Calculated properties

| Crystal | Symmetry | System | Theory | Remark | Result | measured |
|---|---|---|---|---|---|---|
| LiLaSb2O7 | I-4m2 | - | MACE-MPA-0 (machine-learned potential) | without LO-TO splitting | highest zone-center phonon frequency 763 cm⁻¹ | - |
| CsMnNiF$_{5}$ | C2/c, No. 15 | - | PBE+U | - | lattice constant a 8.811 Å; lattice constant b 10.56 Å; lattice constant c 6.774 Å; β of the conventional cell 124.6 ° | - |
| Ta$_{3}$VO$_{8}$ | Immm, No. 71 | at 20 GPa | PBEsol | - | density of states within about 0.4 eV of the Fermi level 0.389 states/eV per atom; spin polarisation near the Fermi level 20.67 % | - |
| Mg$_{2}$CdCaS$_{4}$ | Cm, No. 8 | - | PBE | - | hole mass (harmonic mean over directions) 1.595 m_e | - |
| SrAl$_{2}$PbO$_{6}$ | P4/mmm, No. 123 | at 8 GPa | PBEsol | - | lattice constant a 3.726 Å; lattice constant c 7.387 Å; density 7.200 g/cm³; mean distance to the nearest neighbour 2.005 Å; shortest distance from Pb to its first shell of neighbours 2.575 Å; longest distance from Pb to its first shell of neighbours 2.635 Å | - |
| ordered W$_{0.5}$Mo$_{0.5}$S$_{0.75}$Se$_{1.25}$ | Pm, No. 6 | +1.2% biaxial strain in the (001) plane | HSE06@PBE | - | calculated band gap 1.2 eV | - |
| L10 NiFe | - | -1.5% uniaxial strain along [001] | LAK | - | density of states within about 0.2 eV of the Fermi level 0.617 states/eV per atom; mean Fermi velocity 4.917 10⁵ m/s; spin polarisation near the Fermi level -60.79 %; largest spin moment on one atom 3.024 μB | unstrained Fe0.5Ni0.5 (alloy, Fm-3m): ordered moment = 2.6 μB (for Fe, neutron diffraction and magnetometry) |
| 4H-Ge | P63/mmc | -4.5% biaxial strain in the (0001) plane | rSCAN | - | volume 21 Å³ per atom | unstrained Ge (Fd-3m): volume = 22.63 Å³/atom (298 K, diffraction) |
| HfPtS$_{4}$ | P2/m, No. 10 | - | HSE06@PBE | - | calculated band gap 1.3 eV | - |
| ordered W$_{0.5}$Mo$_{0.5}$Se$_{1.5}$Te$_{0.5}$ | P3m1, No. 156 | - | LDA | doubtful: the gap is so narrow that the bands may be inverted | mean electron effective mass 0.48 electron masses | - |
| Li2CuSn | F-43m | - | PBEsol | - | density 5.426 g/cm³; mean distance to the nearest neighbour 2.691 Å; lattice constant a 6.215 Å; mean distance from the Cu site to its 8 nearest neighbours 2.691 Å | a = 6.279 Å (powder X-ray diffraction) |
| Sc$_{2}$GaAl$_{3}$N$_{6}$ | Cm, No. 8 | - | PBE | - | density 3.736 g/cm³; mean distance to the nearest neighbour 1.942 Å; lattice constant a 11.79 Å; lattice constant b 3.271 Å; lattice constant c 7.667 Å; β of the conventional cell 102.6 ° | - |
| ordered Cs$_{0.5}$Rb$_{0.5}$TlCl$_{3}$ | F-43m, No. 216 | - | optB88-vdW | - | calculated band gap 0.9 eV | - |
| 2H-copper gallium oxide | P6$_{3}$/mmc, No. 194 | - | PBE | - | volume 12 Å³ per atom | CuGaO2 (R-3m): volume = 11.32 Å³/atom (diffraction) |
| BeSnCTe | I2$_{1}$2$_{1}$2$_{1}$, No. 24 | at 4.5 GPa | PBEsol | doubtful | density of states within about 0.2 eV of the Fermi level 0.182 states/eV per atom | - |
| Zr2S3Se | P3m1 | - | LDA | doubtful: it includes the strain energy of another functional's geometry | formation energy -1.6 eV per atom | - |
| ordered MoS$_{1.5}$Se$_{0.5}$ | P3m1, No. 156 | - | GFN1-xTB (tight binding) | doubtful: it relaxed to a cell whose proportions differ from the given one's by over 8%; without LO-TO splitting | highest zone-center phonon frequency 398 cm⁻¹ | - |
| MnFePd3Pt3 | Amm2 | - | PBEsol | - | density 14.76 g/cm³; mean distance to the nearest neighbour 2.707 Å; lattice constant a 3.856 Å; lattice constant b 7.692 Å; lattice constant c 7.702 Å; mean distance from the Pt site to its 12 nearest neighbours 2.722 Å | - |
| TaNbC | P2/m, No. 10 | +0.5% biaxial strain in the (001) plane | PET-OMat-S (machine-learned potential) | - | energy relative to the unstrained cell 0.882 meV/atom; mean in-plane stress, positive in tension 2.021 GPa | - |
| bismuth telluride iodide (BiTeI) | - | nanosheet | HSE06@PBE | doubtful | electron affinity 3.9 eV | - |
| NbWS2Se2 | - | sheet, +4.5% biaxial strain in its plane | PBE | - | density of states within about 0.2 eV of the Fermi level 0.449 states/eV per atom; energy relative to the unstrained cell 50.76 meV/atom; mean in-plane stress, positive in tension 5.362 N/m | - |
| ordered Mg$_{2}$Ge$_{0.5}$Si$_{0.5}$O$_{4}$ | P3m1, No. 156 | -1.5% biaxial strain in the (0001) plane | HSE06@PBE | - | calculated band gap 5.7 eV | - |
| C2Si5 | R3m | - | GFN1-xTB (tight binding) | - | volume 16 Å³ per atom | - |
| Sc3AlN4 | R-3m | -1.5% uniaxial strain along [11-20] | LDA | - | energy relative to the unstrained cell 2.946 meV/atom; uniaxial stress, positive in tension -6.263 GPa | - |
| ordered Zn$_{0.5}$Cd$_{0.5}$Sn$_{2}$O$_{3}$ | Cm, No. 8 | -0.75% biaxial strain in the (010) plane | PBE | - | mean electron effective mass 0.77 electron masses | - |
| Heusler MnFe2Al | Fm-3m | on the lattice of VFe2Al | PBEsol | - | calculated band gap 0.0 eV | - |
| Ga$_{3}$Te | Fm-3m, No. 225 | - | PW91 | - | volume 23 Å³ per atom | - |
| Sr$_{2}$Mn$_{2}$O$_{5}$ | Pbam, No. 55 | spins alternating (100) planes | PBEsol | - | density 5.505 g/cm³; mean distance to the nearest neighbour 2.030 Å | - |
| KTaO3 | Pm-3m | - | PBE | - | density 6.808 g/cm³; mean distance to the nearest neighbour 2.181 Å; lattice constant a 4.029 Å; mean distance from the K site to its 12 nearest neighbours 2.849 Å | density = 7.022 g/cm³ (cubic perovskite, calculated from crystal structure), a = 3.99 Å (perovskite, cubic perovskite cell) |
| BaMnO$_{2}$ | R-3m, No. 166 | - | PBE | - | formation energy -1.7 eV per atom | - |
| Cu$_{2}$ScGaO$_{4}$ | P-3m1, No. 164 | - | r2SCAN | - | shear modulus (Hill average) 53.56 GPa; Young's modulus (Hill average) 144.5 GPa; elastic constant C11 229.3 GPa; elastic constant C12 85.83 GPa; elastic constant C13 107.9 GPa | - |
| ordered PbZr$_{0.5}$Ti$_{0.5}$O$_{3}$ | P4/mmm, No. 123 | - | r2SCAN+rVV10 | - | volume 13 Å³ per atom | - |